{"formula": "M-type hexaferrite BaFe₁₂O₁₉", "xc": "r2SCAN+D3", "remark": "D3 may have made this false", "calculated energy gap [eV]": 0.85}
{"formula": "B19 TiPt", "xc": "PBE", "atomic volume [Å³/atom]": 15.7, "experiment": "TiPt (Pm-3m): volume = 16.26 Å³/atom (diffraction)"}
{"formula": "cotunnite-type PbBr₂", "case": "at the r2SCAN+rVV10 geometry", "xc": "QSGW", "calculated smallest direct gap [eV]": 5.61, "experiment": "band gap = 4.1 eV (8 K, two-photon excitation spectroscopy)"}
{"formula": "PbVO₃Cl", "sg": "Pnma", "xc": "BEEF-vdW", "heat of formation [eV/atom]": -1.94}
{"formula": "Ba₄Ge₃S₉Cl₂", "sg": "P6₃", "xc": "SCAN", "atomic volume [Å³/atom]": 28.4, "experiment": "volume = 27.96 Å³/atom (293 K, diffraction)"}
{"formula": "c-Hf₃N₄", "xc": "rev-vdW-DF2", "atomic volume [Å³/atom]": 10.7, "experiment": "volume = 10.75 Å³/atom (diffraction)"}
{"formula": "Bi₂I₄O₁₃", "sg": "P2₁2₁2₁", "xc": "HSE06", "calculated smallest direct gap [eV]": 4.66}
{"formula": "SrBi2O6", "sg": "P-31m", "xc": "B3LYP", "atomic volume [Å³/atom]": 16.5, "experiment": "volume = 15.77 Å³/atom (diffraction)"}
{"formula": "TaCl₅", "sg": "C2/m", "xc": "HSE06", "calculated smallest direct gap [eV]": 4.15}
{"formula": "Heusler Mn₂VAl", "xc": "revTPSS", "heat of formation [eV/atom]": -0.34}
{"formula": "cubic BSb", "xc": "PBE0", "lattice constant a [angstrom]": 5.224}
{"formula": "Li₃NiCoMnO₆", "sg": "C2", "xc": "optB88-vdW", "atomic volume [Å³/atom]": 8.4}